First-principles data

With r²SCAN, we obtain for Ca substituting for Mg (Ca(Mg)) in antifluorite dimagnesium germanide (1 in 16) a computed widest gap near the Fermi level of 0.568 eV and a computed gap between filled and empty levels of 0.568 eV. As measured, undoped Mg2Ge (Fm-3m) has a band gap of 0.74 eV (extrapolated to 0 K).
With HSE, we obtain for As substituting for Te (As(Te)) (6-fold site) in AgTeO3 [P2_1/m, monoclinic] (1 in 8) a computed widest gap near the Fermi level of 2.212 eV, a computed gap between filled and empty levels of 0.000 eV, a net spin moment of the cell of 1 μB and a largest spin moment on one atom of 0.206 μB.
Calculations on Pd substituting for Cu (Pd(Cu)) in delafossite copper indium oxide [R-3m, rhombohedral] (1 in 7) with HSE yield a computed widest gap near the Fermi level of 1.300 eV, a computed gap between filled and empty levels of 1.300 eV, a net spin moment of the cell of 1 μB and a largest spin moment on one atom of 0.661 μB.
With M06-SX, we obtain for CsLaTe2 [R-3m, rhombohedral] a computed widest gap near the Fermi level of 2.517 eV and a computed gap between filled and empty levels of 2.517 eV.
Calculations on P substituting for Ge (site 6 of 9) in Ge9Si7 [R3m] (1 in 27) with HSE yield a computed widest gap near the Fermi level of 0.888 eV and a computed gap between filled and empty levels of 0.000 eV.
With revPBE0, we obtain for Ca substituting for Mg (Ca(Mg)) in tetragonal magnesium difluoride (1 in 8) a computed widest gap near the Fermi level of 10.14 eV and a computed gap between filled and empty levels of 10.14 eV. In the lab, undoped MgF2 (P42/mnm) shows a band gap of 12.0 eV.
With evGW@r2SCAN, we obtain for Ge substituting for Al in MnAlF5 [Cmcm] (1 in 6) (remark: doubtful: the run may have ended in a false, metastable or unconverged electronic or spin state) a computed widest gap near the Fermi level of 4.464 eV and a computed gap between filled and empty levels of 4.464 eV.
With HSE, we obtain for Sc substituting for Ba in BaY2O4 [Cmcm] (1 in 4) a computed widest gap near the Fermi level of 4.184 eV and a computed gap between filled and empty levels of 0.000 eV.